First-principles data

1. CaAl₂C₂ [#164], P = 4 GPa: PBEsol lowest zone-centre optic mode frequency (negative when imaginary) 214.0 cm-1, lattice thermal conductivity (κxx + κyy + κzz)/3 at room temperature 32.20 W/m-K, in-plane (⊥ c) lattice thermal conductivity at room temperature 37.22 W/m-K, phonon thermal conductivity along the c-axis at room temperature 22.16 W/m-K, κl,avg (300 K, no isotope scattering) 33.11 W/m-K
2. α-AgGaO2 [R-3m]: r2SCAN volume per atom 12 Å³/atom [lab value: AgGaO2 (Pna21): volume = 13.59 Å³/atom (293 K, diffraction)]
3. tetragonal double perovskite Sr₂CdWO₆, P = 6 GPa: r2SCAN (remark: without LO-TO splitting) ω_max(Γ) 870 cm-1 [lab value: Sr2CdWO6 (P21/c) at ambient pressure: highest zone-centre phonon = 824 cm⁻¹ (powder, Raman)]
4. Hg₅S₃Se₂ [#160]: PET-MAD-S 1.6 (machine-learned potential) G_Hill 13.20 GPa, Young's modulus E in the Hill approximation 36.40 GPa, elastic stiffness constant C11 68.93 GPa, elastic stiffness constant C12 44.23 GPa, elastic stiffness constant C13 36.21 GPa, elastic stiffness constant C33 81.55 GPa
5. B₄P₂BiSb [#115]: PET-OMat-S (machine-learned potential) volume per atom 15 Å³/atom
6. Cs₂KMoBrF₅ [#107]: HSE06 ΔEf -2.6 eV atom⁻¹
7. MgY₂SiO₆ [#148]: r2SCAN ΔEf -3.4 eV atom⁻¹
8. TaNbAsP [#25]: HSE06 ΔEf -1.0 eV atom⁻¹
9. Ba₄PoTe₃ [#221], +1.6% (001) biaxial strain: B3LYP calculated smallest valence-to-conduction band gap at the same k-point 2.693 eV
10. YO₂ [#12]: PBEsol lowest zone-centre optic mode frequency (negative when imaginary) 138.0 cm-1, lattice thermal conductivity (κxx + κyy + κzz)/3 at room temperature 17.00 W/m-K, κl,avg (300 K, no isotope scattering) 17.00 W/m-K
11. TaRh3 [R-3m]: HSE06 DOS within ~0.4 eV of EF 0.362 states/eV per atom
12. zinc tin diphosphide [#115], +2% (001) biaxial strain: MACE-MPA-0 (machine-learned potential) volume per atom 24 Å³/atom